Calculated properties

compound & space group & case & functional & average volume per atom [Å³ per atom] & measured \\
\hline
hexagonal Ti & P6/mmm, No. 191 & - & PET-OMat-S (machine-learned potential) & 17.1 & Ti (P63/mmc): volume = 17.66 Å³/atom (diffraction) \\
alpha-GeTe & R3m & at 1 GPa & DFT (r2SCAN) & 27.0 & GeTe (Fm-3m) at ambient pressure: volume = 27.16 Å³/atom (diffraction) \\
AlB2-type TiB2 & P6/mmm, No. 191 & +1% biaxial strain in the (0001) plane & PET-OMat-S (machine-learned potential) & 8.7 & unstrained TiB2 (P6/mmm): volume = 8.55 Å³/atom (diffraction) \\
hexagonal TiTaN2 & P-6m2, No. 187 & - & DFT (PBE) & 10.2 & - \\
NaCl-type LaS & - & - & DFT (r2SCAN) & 25.5 & volume = 25.08 Å³/atom (diffraction) \\
zinc-blende GaP & F-43m, No. 216 & - & GFN1-xTB (tight binding) & 22.5 & volume = 20.24 Å³/atom (diffraction) \\
L12 Pt3Sn & Pm-3m & at 2 GPa & DFT (PBEsol) & 15.9 & Pt3Sn (Pm-3m) at ambient pressure: volume = 16.00 Å³/atom (diffraction) \\
tetragonal HfTiB2 & P4/mmm, No. 123 & - & DFT (PBEsol) & 12.6 & - \\
kotulskite (PdTe) & P63/mmc & -0.75% biaxial strain in the (0001) plane & DFT-LDA & 20.3 & unstrained PdTe (P63/mmc): volume = 21.17 Å³/atom (diffraction) \\
β-Sn & I41/amd & -1.6% biaxial strain in the (001) plane & DFT (PBEsol) & 26.2 & unstrained Sn (I41/amd): volume = 27.05 Å³/atom (diffraction) \\
rock-salt YSb & - & - & DFT (PBEsol) & 28.6 & volume = 29.28 Å³/atom (diffraction) \\
B2 PdCu & - & - & DFT (PBEsol) & 13.0 & volume = 13.34 Å³/atom (diffraction) \\
PbSiGe2 & P-4m2 & - & PET-OMAD-S (machine-learned potential) & 25.9 & - \\
rutile RuO2 & - & at 3 GPa & PET-OMAD-S (machine-learned potential) & 10.2 & RuO2 (P42/mnm) at ambient pressure: volume = 10.45 Å³/atom (diffraction) \\
Rb4ICl3 & Pm-3m & - & PET-OMAD-S (machine-learned potential) & 39.2 & - \\
SrSn2Sb2 & P-3m1 & - & DFT (PBE) & 34.5 & - \\
cubic Rb2TeBr6 & - & - & DFT (r2SCAN) & 35.6 & - \\
cubic InP & F-43m, No. 216 & - & DFT (PBEsol) & 25.4 & volume = 25.03 Å³/atom (diffraction) \\
zinc-blende ZnS & - & at 7.5 GPa & rSCAN & 18.0 & ZnS (F-43m) at ambient pressure: volume = 20.51 Å³/atom (diffraction) \\
A15 Mo3Si & Pm-3n & - & DFT-LDA & 14.2 & volume = 14.64 Å³/atom (diffraction) \\
face-centered cubic Li & - & - & PET-OMAD-S (machine-learned potential) & 20.2 & volume = 21.35 Å³/atom (diffraction) \\
zinc-blende AlP & F-43m, No. 216 & - & DFT-LDA & 20.1 & - \\
rhombohedral TiNb2B6 & R-3m, No. 166 & - & DFT (PBEsol) & 8.9 & - \\
KNa2CuO2 & I4mm & at 8 GPa & DFT (r2SCAN) & 14.2 & - \\
Nb2AlC MAX phase & P63/mmc & - & PET-MAD-S 1.6 (machine-learned potential) & 14.5 & - \\
wurtzite BeO & P6_3mc, No. 186 & -0.5% biaxial strain in the (0001) plane & MACE-MPA-0 (machine-learned potential) & 7.0 & unstrained BeO (P63mc): volume = 6.90 Å³/atom (diffraction) \\
rhombohedral CaCN2 & R-3m, No. 166 & at 20 GPa & PET-OMAD-S (machine-learned potential) & 11.7 & CaCN2 (R-3m) at ambient pressure: volume = 14.54 Å³/atom (diffraction) \\
trigonal InAlPAs & P3m1, No. 156 & +1.2% biaxial strain in the (0001) plane & GFN1-xTB (tight binding) & 24.1 & - \\
Nowotny–Juza LiZnN & - & - & DFT (PBEsol) & 9.6 & volume = 9.67 Å³/atom (diffraction) \\
wurtzite BP & P63mc & - & SevenNet-l3i5 (machine-learned potential) & 11.8 & BP (F-43m): volume = 11.77 Å³/atom (diffraction) \\
sphalerite ZnTe & - & at 1.5 GPa & Stillinger-Weber (force field) & 27.6 & ZnTe (F-43m) at ambient pressure: volume = 28.22 Å³/atom (diffraction) \\
wurtzite CuI & P63mc & - & DFT (PBE) & 28.5 & volume = 28.51 Å³/atom (diffraction) \\